First-principles data

Crystal & Symmetry & Case & Functional & Remark & Result & experiment \\
\hline
AlPOS₃ & P1 & - & MACE-MPA-0 (machine-learned potential) & - & shear modulus (Hill average) 16.83 GPa; Young's modulus (Hill average) 40.81 GPa; Poisson's ratio (Hill average) 0.212; longitudinal speed of sound in a polycrystal 4.608 km/s; transverse speed of sound in a polycrystal 2.785 km/s; elastic Debye temperature 328.6 K & - \\
Y$_{2}$Ni$_{2}$In & Immm, orthorhombic & - & DFT-HSE06 & - & calculated band gap 0.00 eV & - \\
Rb$_{2}$AsOF$_{5}$ & I4mm, tetragonal & - & SevenNet-l3i5 (machine-learned potential) & - & shear modulus (Hill average) 6.42 GPa; Young's modulus (Hill average) 16.71 GPa; elastic constant C11 22.98 GPa; elastic constant C12 10.20 GPa; elastic constant C13 9.73 GPa; elastic constant C33 20.88 GPa & - \\
Au$_{2}$Ga$_{2}$Se$_{3}$Te & C2, monoclinic & - & EV93 & - & calculated smallest direct gap 0.534 eV & - \\
KRb₃SeSO₆ & P3m1, trigonal & - & DFT-PBEsol & - & static dielectric constant 7.5 & - \\
La$_{3}$AuS$_{6}$ & P$\bar{1}$, triclinic & -2.4% biaxial strain parallel to (001) & DFT-HSE06 & - & calculated band gap 1.46 eV & - \\
Na$_{2}$CuSbS$_{4}$ & I$\bar{4}$2m, tetragonal & - & DFT-PBEsol & - & lowest optical phonon at the zone centre (negative if imaginary) 70.00 cm⁻¹ & - \\
Ta$_{2}$Mo$_{2}$Se$_{5}$Te$_{3}$ & P3m1, trigonal & - & optB88-vdW & - & magnetic moment 0.03 μB per atom & - \\
CuAgB$_{2}$S$_{4}$ & I$\bar{4}$, tetragonal & - & DFT (LDA) & - & electron effective mass 0.55 electron masses & - \\
L12 TaRh$_{3}$ & - & under uniaxial strain of -1.2% in the [110] direction & DFT-PBEsol & - & volume 14.1 Å³ per atom & unstrained TaRh3 (Pm-3m): volume 14.38 Å³/atom (diffraction) \\
MnFeAuAl$_{3}$ & I4/mmm, tetragonal & - & DFT-PBEsol & - & lowest optical phonon at the zone centre (negative if imaginary) 31.23 cm⁻¹ & - \\
Sc$_{6}$TaNbO$_{2}$ & Fm$\bar{3}$m, cubic & - & WC & doubtful: it includes the strain energy of another functional's geometry & energy of mixing from Sc3NbO and Sc3TaO in the Pm-3m structure -0.423 meV/atom & - \\